Calculated properties

r²SCAN+rVV10 gives MgIr2In (Fm-3m) a volume of 15.6 Å³/atom.

r²SCAN+rVV10 gives SnHfCa2O6 (C2/m) a volume of 12.6 Å³/atom.

DFT-PBEsol gives wulfenite (lead molybdate) (I4_1/a) (P = 9 GPa) a volume of 13.3 Å³/atom. Experimentally, PbMoO4 (I41/a) at ambient pressure has a volume of 14.88 Å³/atom (diffraction).

rVV10 predicts that TiZrSn2S4Se4 (C2/m) has a volume of 24.3 Å³/atom.

DFT (r2SCAN) gives LaCd2 (P6/mmm) a volume of 26.7 Å³/atom.

mBEEF predicts that Be2RbBO3F2 (R32) has a volume of 12.8 Å³/atom. Experimentally, Be2RbBO3F2 (R32) has a volume of 12.53 Å³/atom (293 K, diffraction).

PET-OMAD-S (machine-learned potential) gives In2Al2PBi3 (R3m) a volume of 31.4 Å³/atom.

PET-OMat-S+D3(BJ) (machine-learned potential) gives ordered AlAs0.8Sb0.2 (I-4m2) a volume of 24.0 Å³/atom.

hybrid DFT (HSE06) predicts that AgRb5C2O6F2 (Pm) has a volume of 19.2 Å³/atom.

DFT-PBEsol predicts that In3Rh2Zr3 (P-62m) has a volume of 19.5 Å³/atom.

DFT-PBEsol predicts that Y2GeO5 (Cmc21) has a volume of 13.2 Å³/atom. When Y2GeO5 (C2/c) is measured, the volume is 14.09 Å³/atom (300 K, diffraction).

DFT-PBEsol gives Al5Ga (P-3m1) a volume of 16.3 Å³/atom.

MACE-MPA-0+D3(BJ) (machine-learned potential) gives Sr3Sc2Cu2O5S2 (I4/mmm) a volume of 15.2 Å³/atom. As measured, it has a volume of 15.42 Å³/atom (diffraction).

DFT-PBEsol gives rubidium auride (Fm-3m) a volume of 40.5 Å³/atom. In the lab, RbAu (Pm-3m) shows a volume of 34.64 Å³/atom (diffraction).

DFT-PBEsol gives ZnLiNaSiSe4 (Pc) a volume of 24.5 Å³/atom.

hybrid DFT (HSE06) gives SnNaH (Ama2) a volume of 22.0 Å³/atom.